Simulation summary

r2SCAN run on hexagonal Au4 La3 Pr2 (P63/mcm) (remark: 4f moments left out) finished: net spin moment = 0.00 μB/atom
HSEsol run on Na4AgAuP2 (C2/m) finished: net spin moment = 0.00 μB/atom
r²SCAN+rVV10 run on Ca2BiH (P4/nmm) finished: net spin moment = 0.00 μB/atom
HSE06 run on orthorhombic YbAlO3 finished: net spin moment = 0.20 μB/atom [experimental value: saturation moment per atom 0.76 μB (2 K, angle-dependent magnetisation at 5 T)]
PBE run on orthorhombic Br1 Sc1 Se1 (Pmmn) finished: net spin moment = 0.00 μB/atom
r2SCAN run on monoclinic B2 O5 Si1 (C2) finished: net spin moment = 0.00 μB/atom
r2SCAN run on trigonal I1 Mn1 O6 Rb1 (P312) finished: net spin moment = 0.00 μB/atom
PBE run on orthorhombic Li1 Rb2 S4 V1 (Fddd) finished: net spin moment = 0.00 μB/atom